First-principles data

- orthorhombic CuNbO3 (Cmcm, no. 63): HSE06 volume per atom 11.0 Å^3/atom [measured: CuNbO3 (C2/m): volume 13.54 Å³/atom (diffraction)]
- Fe2Co5 (C2/m): r2SCAN volume per atom 11.2 Å^3/atom
- MnCo6Al5 (P-3m1): r2SCAN volume per atom 11.4 Å^3/atom
- chalcopyrite zinc tin arsenide: r2SCANh volume per atom 25.2 Å^3/atom [measured: volume 25.04 Å³/atom (diffraction)]